DFT results

Task: estimate the vdW-DF2 result for Na4Zr2Se3S3 in Cm.
Answer: mean atomic volume 25.1 Å³/atom

Q: What does r²SCAN give for BaSr2CaTe4 in P2/m?
A: The mean atomic volume is 38.1 Å³/atom.

Task: estimate the LAK result for tetragonal ordered BaZr₀.₅Ti₀.₅N₂ in P4mm.
Answer: mean atomic volume 17.6 Å³/atom

Q: What does r2SCANh give for kesterite Cu2CdGeS4 in I-4?
A: The mean atomic volume is 19.8 Å³/atom.
Experimentally, Cu2CdGeS4 (Pmn21) has a volume of 19.85 Å³/atom (diffraction).

Q: What does HSE give for tetragonal KAg₂SbSe₄ in I-42m (biaxially strained by -1% in the (100) plane)?
A: The mean atomic volume is 29.5 Å³/atom.

Task: estimate the HSE result for tetragonal PdIrGeSi in P4mm.
Answer: mean atomic volume 14.9 Å³/atom

Q: What does PET-OMAD-S (machine-learned potential) give for rhombohedral MgHfN₂ in R-3m (uniaxial strain ε = -0.5% along [0001])?
A: The mean atomic volume is 11.0 Å³/atom.

Task: estimate the BEEF-vdW result for triclinic AgGaP₂Se₅S in P1.
Answer: mean atomic volume 25.8 Å³/atom

Q: What does r²SCAN give for Ge3Si6C in Cm?
A: The mean atomic volume is 18.8 Å³/atom.

Q: What does r2SCAN+rVV10 give for WTe2 in P-6m2?
A: The mean atomic volume is 28.3 Å³/atom.

Task: estimate the rVV10 result for AuBr3 in P-1 (at 1.5 GPa).
Answer: mean atomic volume 28.3 Å³/atom
Experimentally, AuBr3 (P21/c) at ambient pressure has a volume of 30.66 Å³/atom (diffraction).

Q: What does HSE give for orthorhombic ordered In₀.₅AlGa₀.₅PBi in Amm2?
A: The mean atomic volume is 27.0 Å³/atom.

Task: estimate the MACE-MPA-0 (machine-learned potential) result for cubic NbO₂ in Pa-3.
Answer: mean atomic volume 11.2 Å³/atom
Experiment gives NbO2 (I41/a) a volume of 11.71 Å³/atom (diffraction).

Task: estimate the r²SCAN result for tetragonal ordered MoGe₀.₅Si₁.₅ in P4/nmm.
Answer: mean atomic volume 13.8 Å³/atom

Q: What does SevenNet-0+D3(BJ) (machine-learned potential) give for orthorhombic Li₂TiO₃ in Cmmm?
A: The mean atomic volume is 9.2 Å³/atom.
Experimentally, Li2TiO3 (C2/c) has a volume of 8.86 Å³/atom (diffraction).

Q: What does r²SCAN give for rhombohedral MgGa₂TiO₆ in R3?
A: The mean atomic volume is 9.9 Å³/atom.

Q: What does rev-vdW-DF2 give for Sn5Ge2Si3 in R3m?
A: The mean atomic volume is 29.1 Å³/atom.

Task: estimate the SOGGA11 result for cubic Cu₂In in Fd-3m.
Answer: mean atomic volume 16.1 Å³/atom

Q: What does PET-OMat-S (machine-learned potential) give for tetragonal SrPtGe₃ in I4mm?
A: The mean atomic volume is 21.1 Å³/atom.

Q: What does SOGGA give for monoclinic ordered MgSnP₁.₅As₀.₅ in C2?
A: The mean atomic volume is 25.2 Å³/atom.

Q: What does optB86b-vdW give for NiAs-type IrSn in P6₃/mmc?
A: The mean atomic volume is 19.6 Å³/atom.
Measurements on IrSn (P63/mmc) find a volume of 19.05 Å³/atom (diffraction).

Task: estimate the PET-OMat-S (machine-learned potential) result for rhombohedral ordered Sr₁.₅Ca₀.₅Rh₃Zn in R3m.
Answer: mean atomic volume 19.3 Å³/atom

Task: estimate the SevenNet-0 (machine-learned potential) result for trigonal PbGeTeO₆ in P312.
Answer: mean atomic volume 14.3 Å³/atom

Q: What does HSE give for tetragonal PtAl₄Sn in P4/mmm?
A: The mean atomic volume is 19.7 Å³/atom.